| Formula | Symmetry | System | Functional | Remark | Result | measured |
|---|---|---|---|---|---|---|
| wurtzite MgO | P6_3mc | strained +1.5% in shear between [11-20] and [1-100] | PBEsol | - | theoretical electronic band gap 3.37 eV | unstrained MgO (Fm-3m): band gap 7.7 eV (direct, optical) |
| Sn3N4 | I-43d | - | PBEsol | - | theoretical lowest direct bandgap 0.295 eV | Sn3N4 (γ, spinel, Fd-3m): band gap 1.55 eV |
| AlW3 | Fm-3m | - | MACE-MPA-0 (machine-learned potential) | - | volume 15.7 Å^3/atom | - |
| ZrTiO4 | I-4m2 | +2% biaxial strain in the (001) plane, other dimensions held | PBEsol+D3(BJ)-ATM | without LO-TO splitting | highest phonon wavenumber at q = 0 (without LO–TO splitting) 609 cm-1 | unstrained ZrTiO4 (alloy, Pbcn): highest zone-centre phonon 799 cm⁻¹ (Raman spectroscopy) |
| MgSnZn2O4 | P-42m | at 12 GPa | PBE | - | electron effective mass 0.40 mₑ | - |
| NaCl-type ScP | - | at a pressure of 4 GPa | MACE-MPA-0 (machine-learned potential) | - | volume 18.1 Å^3/atom | ScP (Fm-3m) at ambient pressure: volume 18.74 Å³/atom (diffraction) |
| TaNbMo4 | F-43m | - | WC | - | DOS within ~0.2 eV of EF 1.163 states/eV per atom | - |
| SnSi4C5 | Imm2 | (001)-plane biaxial strain: -0.5% | LDA | - | electron effective mass 0.30 mₑ | - |
| HfZrSn4S12 | - | isolated sheet, εxx = +4%, other strain components zero, x ∥ shortest lattice vector | PBE | - | EA 5.68 eV | - |
| CsCoGaF6 | Imma | - | PBE+U | - | largest local spin magnetic moment μ_spin 2.790 Bohr magnetons | - |
| W2SSe3 | P-6m2 | -2% strain applied along the [11-20] axis | GFN1-xTB (tight binding) | - | energy relative to the unstrained structure 4.505 meV per atom; axial stress under uniaxial loading (tensile positive) -4.049 GPa | - |
| L12 Pt3Ga | Pm-3m | - | PBEsol | - | volume 14.7 Å^3/atom | Pt3Ga (P4/mbm): volume 14.76 Å³/atom (diffraction) |
| Nb4Te3 | R-3m | - | LDA | - | volume 20.1 Å^3/atom | - |
| In3Ga2AlP6 | C222 | - | PBEsol | - | volume 22.7 Å^3/atom | - |
| hcp Ti | - | (0001)-plane biaxial strain: +0.5% | MEAM (force field) | - | volume 17.7 Å^3/atom | unstrained Ti (P63/mmc): volume 17.64 Å³/atom (diffraction) |
| Co2PtNi | Pmmm | - | PET-OMat-S (machine-learned potential) | - | bulk modulus K 180 GPa | - |
| HgZnSe2 | P3m1 | - | HSE06 | - | theoretical lowest direct bandgap 0.819 eV | - |
| InB7N8 | Amm2 | at 1 GPa | rev-vdW-DF2 | - | volume 9.5 Å^3/atom | - |
| rock-salt InSb | - | - | PBEsol | - | DOS within ~0.2 eV of EF 0.613 states/eV per atom; G_VRH 14.27 GPa; isotropic Young's modulus in the Voigt–Reuss–Hill (VRH) scheme 39.58 GPa; c11 124.2 GPa; c12 25.15 GPa; c44 4.00 GPa | InSb (zincblende, F-43m): shear modulus 24.2 GPa (isotropic polycrystal average), Young's modulus 61.9 GPa (isotropic polycrystal average) |
| GeSiO4 | I-4 | - | PBE | - | electron effective mass 1.31 mₑ | - |
| ZrNbSi2 | P21/m | - | PET-OMat-S (machine-learned potential) | - | bulk modulus K 160 GPa | - |
| AlTaO4 | I-4m2 | - | PBEsol | - | mean high-frequency relative permittivity 4.457; n∞ (orientational average) 2.111; birefringence (ne − no) 0.005 | - |
| MgSc2O4 | I4/mmm | with the lattice vectors of MgY2O4 | r2SCAN | - | theoretical lowest direct bandgap 2.798 eV | - |
| ReSTe | R3m | +2% biaxial strain in the (0001) plane | r2SCAN+D3(BJ) | - | DOS within ~0.2 eV of EF 0.880 states/eV per atom; mean carrier speed at the Fermi energy 2.569 10⁵ m/s; energy relative to the unstrained structure 5.359 meV per atom; mean in-plane normal stress in the tension-positive convention 1.685 GPa | - |
| AlGa3Sb4 | P-43m | - | LDA | doubtful: it includes the strain energy of another functional's geometry | formation energy -0.12 eV atom⁻¹ | - |
| NbTi3Si2Ge2 | Pmmm | -0.75% strain applied along the [001] axis | PBE | - | DOS within ~0.2 eV of EF 0.620 states/eV per atom; energy relative to the unstrained structure 0.295 meV per atom; axial stress under uniaxial loading (tensile positive) -0.980 GPa | - |
| hexagonal close-packed Os | - | (11-20)-plane biaxial strain: +3% | PBE | - | minimum optical phonon frequency ω_min at the Γ point (imaginary modes negative) 144.1 cm-1 | - |
| TaReS2Se2 | P-6m2 | - | PBE+D3(BJ) | - | DOS within ~0.2 eV of EF 0.738 states/eV per atom | - |
| BaTiO3 | Pm-3m | on the lattice of SrTiO3 | GW (G0W0 from PBE) | - | theoretical electronic band gap 3.25 eV | unstrained BaTiO3 (Pm-3m): band gap 3.41 eV (thermal gap from high-temperature equilibrium conductivity (above 600 C), conductivity minimum vs PO2) |
| MoPdGe | P-62m | - | PBEsol | - | DOS within ~0.2 eV of EF 0.861 states/eV per atom | - |
| HfSiO4 | Cmmm | - | GW (G0W0 from PBE) | - | theoretical lowest direct bandgap 3.765 eV | - |
| Ba2HfRuO6 | Fm-3m | +1.5% axial strain along [001] at fixed cross-section | r2SCAN | - | theoretical electronic band gap 0.00 eV | - |